How well do first-principles methods describe PbLa3VO8 (Cmcm)?

Volume: expt.: 15.94 Å³/atom (100 K, diffraction); 16.06 Å³/atom (293 K, diffraction) | calculated: r²SCAN 16.07 Å³/atom; PBE+U 16.45 Å³/atom